Calculated properties

1. GaAlN2 [P3m1], (11-20) surface plane, slab thickness = 6.3 Å: vdW-DF electron affinity 3.5 eV
2. Li3PSe4 [I-42m], Zn substituting for Li (site 2 of 2), 1 in 12: r2SCAN (remark: doubtful: it includes the strain energy of another functional's geometry) energy of substitution 2.0 eV
3. L12 MnNi3 [Pm-3m], (111) surface plane, slab thickness = 6.2 Å: PBE γ_surf 2.0 J m-2
4. NaBiSSe [R3m], (11-20) surface plane, slab thickness = 8.2 Å: PBE theoretical bandgap energy 1.7 eV
5. HfZrS2Se2 [Cm], sheet, layer number N = 1: PBE+D3(BJ) E_vac − E_VBM 5.7 eV
6. L21 Ru2FeSn, (110) surface plane, slab thickness = 4.3 Å: r2SCAN (remark: doubtful: it includes the strain energy of another functional's geometry) γ_surf 1.9 J m-2
7. hexagonal close-packed Pb: MEAM (force field) volume 30 A^3/atom; vs experiment: volume 29.31 Å³/atom (diffraction)
8. alpha-Rh2As, arsenic-site phosphorus (PAs), sublattice concentration 1/8: PET-OMat-S (machine-learned potential) energy of substitution -0.9 eV